DFT results

Pt4Pd5Au3 (space group Cm) was studied in PBEsol, where its bulk modulus B0 equals 224 GPa. Lu2TaBiO8 (space group C2, no. 5) was studied in PBEsol, where its bulk modulus B0 equals 148 GPa. Within PBEsol, ScRh2NiB (space group P4/mmm, no. 123) is found to have a bulk modulus B0 of 207 GPa. BeZn5S4Se2 (space group P3m1, no. 156) was studied in MACE-MPA-0+D3(BJ) (machine-learned potential), where its bulk modulus B0 equals 78 GPa. Within PET-OMAD-S (machine-learned potential), ordered Sc0.75Al0.25N (space group Cmmm, no. 65) is found to have a bulk modulus B0 of 211 GPa. CuGePTe (space group R3m, no. 160) was studied in PET-OMAD-S (machine-learned potential), where its bulk modulus B0 equals 66 GPa. NbTiGe (space group I4/mmm, no. 139) was studied in PBEsol, where its bulk modulus B0 equals 169 GPa. ordered Sr5Mg0.5Cd0.5 (space group I4/mmm, no. 139) was studied in r²SCAN, where its bulk modulus B0 equals 14 GPa. lead metasilicate (space group Pm-3m, no. 221) was studied in AFQMC, where its bulk modulus B0 equals 231 GPa. In experiments on PbSiO3 (P2/c), the bulk modulus is 52 GPa (synchrotron X-ray diffraction in a diamond anvil cell with helium). BaO (space group P63/mmc) was studied in PBEsol, where its bulk modulus B0 equals 63 GPa. When BaO (Fm-3m) is measured, the bulk modulus is 72 GPa (adiabatic). Within MACE-MPA-0 (machine-learned potential), TaNi4Cu (space group F-43m) is found to have a bulk modulus B0 of 225 GPa. CsRbLi2Se2 (space group P4mm, no. 99) was studied in SG4, where its bulk modulus B0 equals 20 GPa.